First-principles data

Crystal & Symmetry & System & measured & Method & Remark & Result \\
\hline
TiWCuNi & F-43m & - & - & EAM (force field) & doubtful: the cell is unstable against strain in DFT & longitudinal sound velocity vl (polycrystalline) 5.066 km s⁻¹; aggregate shear-wave velocity VS 2.539 km s⁻¹; Debye characteristic temperature from elastic data 351.2 K \\
orthorhombic WTiC2 & Pmm2 & - & - & PET-MAD-S 1.6 (machine-learned potential) & without LO-TO splitting & highest Γ-point phonon frequency 628 1/cm \\
monoclinic ZnTeO4 & P2/c & - & - & MACE-MPA-0 (machine-learned potential) & without LO-TO splitting & highest Γ-point phonon frequency 693 1/cm \\
fluorite-type AuIn2 & - & (001) in-plane biaxial strain of -1% & - & DFT-PBEsol & - & DOS near EF (about ±0.2 eV) 0.344 states/eV per atom; average electron speed at the Fermi level 11.37 10⁵ m/s; isotropically averaged Drude plasma energy 7.403 eV; ab-plane unscreened plasma frequency 7.294 eV; ωp ∥ c 7.615 eV; ρ0λ averaged over transport directions 11.10 10⁻¹⁶ Ω m² \\
hexagonal Mo2CSi & P-6m2 & - & - & DFT-PBEsol & - & bulk elastic modulus 275 GPa \\
trigonal InGaAlP3 & P3m1 & - & - & rev-vdW-DF2 & - & theoretical smallest direct gap 0.897 eV \\
trigonal Pt2In3 & P-3m1 & - & - & DFT-PBEsol & - & cell volume per atom 19.8 Å^3/atom \\
AlB2-type titanium diboride & - & - & bulk modulus = 250 GPa (single crystal, 300 K, rectangular parallelepiped resonance) & PET-OMAD-S (machine-learned potential) & - & bulk elastic modulus 243 GPa \\
rock-salt BaSe & Fm-3m & +2% biaxial strain in the (001) plane & unstrained BaSe (NaCl structure, Fm-3m): smallest direct gap = 3.66 eV (2 K, at X) & DFT-PBE & - & theoretical smallest direct gap 2.434 eV \\
CaCdC2O6 & R-3 & - & - & DFT (LDA) & - & CaCO3–CdCO3 mixing energy (R-3c endmembers as reference) -0.565 meV atom⁻¹ \\
zinc-blende indium monophosphide & F-43m & -1.5% axial strain in the [001] direction & unstrained InP (F-43m): electron mass = 0.077 m_e (conductivity) & DFT-PBE & - & me* 0.04 m_e \\
antiperovskite Ni3CdC & Pm-3m & - & - & DFT-PBEsol & - & DOS near EF (about ±0.2 eV) 0.816 states/eV per atom; isotropically averaged Drude plasma energy 3.438 eV; ρ0λ averaged over transport directions 11.65 10⁻¹⁶ Ω m² \\
B3 zinc monoxide & - & P = 9 GPa & ZnO (zincite, P63mc) at ambient pressure: electron mobility = 200 cm²/(V s) (lattice mobility) & PBEsol on HSE06 bands + SOC & - & directionally averaged electron mobility at 300 K 232.1 cm² V⁻¹ s⁻¹ \\
trigonal CoIr2Al3 & P-3m1 & - & - & PET-OMAD-S (machine-learned potential) & - & bulk elastic modulus 212 GPa \\
hcp yttrium & - & P = 1 GPa & Y (P63/mmc) at ambient pressure: C44 = 24.3 GPa (single crystal); Y (hexagonal, P63/mmc) at ambient pressure: Debye temperature = 256 K (low-temperature value); Y (α, P63/mmc) at ambient pressure: Poisson's ratio = 0.27, longitudinal speed of sound = 4280 m/s, transverse speed of sound = 2420 m/s, or 2.42 km/s & PET-OMAD-S (machine-learned potential) & - & C44 21.56 GPa; ν (Hill average) 0.263; longitudinal sound velocity vl (polycrystalline) 3.728 km s⁻¹; aggregate shear-wave velocity VS 2.115 km s⁻¹; Debye characteristic temperature from elastic data 224.1 K \\
tetragonal RhNiAl2 & P4/mmm & - & - & DFT-r2SCAN & - & Debye characteristic temperature from elastic data 509.1 K \\
rock-salt hafnium(III) nitride & Fm-3m & P = 6 GPa & HfN (B1, Fm-3m) at ambient pressure: Debye temperature = 421 K (calorimetric, computed per mole of metal atoms, not per mole of all atoms, low-temperature specific heat); HfN (cubic, Fm-3m) at ambient pressure: Poisson's ratio = 0.25; HfN (rock salt, Fm-3m) at ambient pressure: C44 = 150 GPa & DFT-PBEsol & - & C44 129.3 GPa; ν (Hill average) 0.261; longitudinal sound velocity vl (polycrystalline) 6.248 km s⁻¹; aggregate shear-wave velocity VS 3.556 km s⁻¹; Debye characteristic temperature from elastic data 527.6 K \\
trigonal AlB2N2P & P3m1 & -3% (0001) biaxial strain, out-of-plane dimension fixed & - & MACE-MPA-0 (machine-learned potential) & - & total energy per atom referenced to zero strain 26.26 meV atom⁻¹; avg. in-plane stress (+ = tension) -15.39 GPa \\
hexagonal ordered Hf0.5Zr0.5N & P-6m2 & - & - & DFT-PBEsol & - & C33 557.9 GPa; C44 127.7 GPa; isotropically averaged Drude plasma energy 5.015 eV; ab-plane unscreened plasma frequency 3.530 eV; ωp ∥ c 7.109 eV; ρ0λ averaged over transport directions 13.33 10⁻¹⁶ Ω m² \\
NbAsP & Cm & - & - & DFT-PBEsol & - & Voigt–Reuss–Hill shear modulus 104.2 GPa; E_VRH 254.4 GPa; maximum zone-centre phonon frequency ω_max of the modelled cell 375.1 1/cm; NbAs2–NbP2 mixing energy (C2/m endmembers as reference) 16.64 meV atom⁻¹; ν (Hill average) 0.221; longitudinal sound velocity vl (polycrystalline) 6.635 km s⁻¹ \\
D022 titanium trialuminide & - & - & shear modulus = 93 GPa (tI8, polycrystal, average of single-crystal constants), Young's modulus = 217 GPa, C11 = 217.7 GPa (tetragonal, single crystal), C12 = 57.7 GPa (tetragonal, single crystal) & DFT-PBEsol & - & DOS near EF (about ±0.2 eV) 0.433 states/eV per atom; average electron speed at the Fermi level 4.627 10⁵ m/s; Voigt–Reuss–Hill shear modulus 92.61 GPa; E_VRH 217.7 GPa; C11 202.6 GPa; C12 88.79 GPa \\
NbRh3 & Pm-3m & - & volume = 14.34 Å³/atom (diffraction) & PBE+SOC & - & cell volume per atom 14.8 Å^3/atom \\
Hf2Au & I4/mmm & - & - & DFT-PBE & - & DOS near EF (about ±0.2 eV) 0.364 states/eV per atom; average electron speed at the Fermi level 4.976 10⁵ m/s \\
cubic CsGeBr3 & Pm-3m & - & - & DFT-PBEsol & - & reciprocal of the direction-averaged inverse hole effective mass 0.032 m_e \\